At the r2SCAN meta-GGA level, WPt₂Cd [#123] shows a computed band-gap energy of 0.00 eV.
At the r2SCAN meta-GGA level, KZnSbBr₂Cl₄ [#5] shows a computed band-gap energy of 3.45 eV.
At the WC level, Pb4CdTe5 [I4/mmm] shows a computed band-gap energy of 0.29 eV.
At the HSE06 hybrid DFT level, Cd₄SSe₂Te [#115] (+1% axial strain in the [001] direction) shows a computed band-gap energy of 1.32 eV.
At the r2SCAN meta-GGA level, In₂TeS [#46] ((001) biaxial strain, ε = -1.2%) (remark: doubtful: the gap is so narrow that the bands may be crossed or inverted) shows a computed band-gap energy of 0.12 eV.
At the HSE06 hybrid DFT level, Ga2PAs [Cm] (+3% biaxial strain in the (010) plane, other dimensions held) shows a computed band-gap energy of 1.38 eV. As measured, unstrained Ga2PAs (alloy, F-43m) has a band gap of 2.0 eV (300 K).
At the MGGAC level, Ti3GaN2 [P63/mmc] (at 2.5 GPa) shows a computed band-gap energy of 0.00 eV.
According to DFT (PBEsol), HgZn₇S₆Se₂ [#156] has a computed band-gap energy of 0.96 eV.
According to rVV10, C4H6N6Se3 [C2/c] has a computed band-gap energy of 1.06 eV.
According to revTPSS, Ca₂CoPtN [#123] has a computed band-gap energy of 0.00 eV.
At the PBEsol+DMFT level, RuNi₅ [#38] ((010) biaxial strain, ε = +3.6%) shows a computed band-gap energy of 0.00 eV.
At the r2SCAN meta-GGA level, L10 TiIr (sheared by +3.6% between the [001] and [100] axes) shows a computed band-gap energy of 0.00 eV. Experimentally, unstrained TiIr (phase not stated) has a band gap of 0 eV (a metal, no gap).